Calculated properties

Crystal; Symmetry; Case; Theory; Remark; Result; lab value
ordered GaI1.5Br0.5; C2; -; rVV10; -; "mean distance from I to its nearest neighbour 2.622 Å; mean distance from Br to its nearest neighbour 2.561 Å"; -
LiRhAl2; Fm-3m; -; MS0; -; volume 13.4 Å³/atom; volume 13.35 Å³/atom (diffraction)
MgHg2ZnTe4; Pmm2; -; r2SCAN+rVV10+SOC; -; energy of formation -0.46 eV/atom; -
GaCu2ScO4; P-3m1; -; PET-OMat-S+D3(BJ) (machine-learned potential); without LO-TO splitting; top optical phonon 738 cm-1; -
TiTe; I41md; -; MACE-MPA-0 (machine-learned potential); -; volume 21.2 Å³/atom; TiTe (P63/mmc): volume 20.34 Å³/atom (diffraction)
ordered Mg0.5Cd0.5O; I-42d; -; PET-OMAD-S (machine-learned potential); -; volume 13.9 Å³/atom; -
ScO2; C2/m; +3% uniaxial strain along [100], other dimensions held; r2SCAN0; -; calculated band gap 6.29 eV; -
ordered In1.5Al0.5Se3; R3; -1.5% equibiaxial strain in (0001); DFT-LDA; -; density of states within about 0.2 eV of the Fermi level 0.112 states/eV per atom; -
PbCa2I6; C2/m; -; MS1; -; hole mass (harmonic mean over directions) 1.051 m_e; -
TlMnF6; R-3; on the lattice of TlCoF6; r2SCAN meta-GGA; doubtful: the run may have ended in a false, metastable or unconverged electronic or spin state; "mean distance to the nearest neighbour 1.880 Å; mean distance from the Mn site to its 6 nearest neighbours 1.805 Å"; -
In3P2As; P6_3mc; -; DFT (PBEsol); -; "elastic constant C33 123.2 GPa; elastic constant C44 24.42 GPa; Poisson's ratio (Hill average) 0.295; Vickers hardness (empirical estimate) 4.495 GPa; longitudinal speed of sound in a polycrystal 4.494 km/s; transverse speed of sound in a polycrystal 2.423 km/s"; -
SnCuO3; Pnma; -; TASK; -; "density of states within about 0.4 eV of the Fermi level 0.358 states/eV per atom; spin polarisation near the Fermi level -95.64 %; largest spin moment on one atom 0.665 μB"; -